{"compound": "Hf3CN2", "space_group": "Fmmm, no. 69", "method": "vdW-DF-cx", "electronic DOS in a window of about ±0.4 eV centered on the Fermi energy [states/eV per atom]": 0.223}
{"compound": "Ti2SiO6", "space_group": "C2, no. 5", "system": "uniaxially strained by -1% along [001]", "method": "rigid-ion Morse (force field)", "volume per atom [A^3/atom]": 16.4}
{"compound": "Sn3SSe5", "space_group": "R3, no. 146", "system": "(0001) in-plane biaxial strain of -1.5%", "method": "PBE+D3(BJ)", "strain along the (0001) plane normal [%]": 1.549}
{"compound": "ordered ZnSn0.5Si0.5O3", "space_group": "R3, no. 146", "system": "under biaxial strain of +3% in the (11-20) plane, other dimensions fixed", "method": "LDA", "hole effective mass (harmonic mean over directions) [m0]": 2.281, "strain energy Es [meV per atom]": 25.35, "average in-plane stress (σxx + σyy)/2 (tensile > 0) [GPa]": 13.00}
{"compound": "Ba2ZrTiO6", "space_group": "P4/mmm", "system": "+2% uniaxial strain along [001], other dimensions held", "method": "HSE06", "theoretical E_gap [eV]": 3.63, "experiment": "unstrained Ba2ZrTiO6 (alloy, Pm-3m): band gap = 3.3 eV (diffuse reflectance)"}
{"compound": "GeSi2O6", "space_group": "C222", "system": "+1.5% biaxial strain in the (001) plane", "method": "MACE-MPA-0+D3(BJ) (machine-learned potential)", "strain energy Es [meV per atom]": 2.446, "average in-plane stress (σxx + σyy)/2 (tensile > 0) [GPa]": 1.791}
{"compound": "BaAg2SnSe4", "space_group": "I222, no. 23", "method": "PBE", "cell parameter a [Å]": 7.149, "b-axis lattice constant [Å]": 7.715, "c [Å]": 8.588, "crystal density [g/cm³]": 5.522, "avg. NN distance rNN [Å]": 2.682, "experiment": "a = 7.115, b = 7.499, c = 8.338 Å (298 K, diffraction, on the paper's own axes), density = 5.88 g/cm³ (orthorhombic, X-ray density)"}
{"compound": "CaZrC4", "space_group": "P-1, no. 2", "method": "SevenNet-0 (machine-learned potential)", "enthalpy of formation [eV atom⁻¹]": -0.08}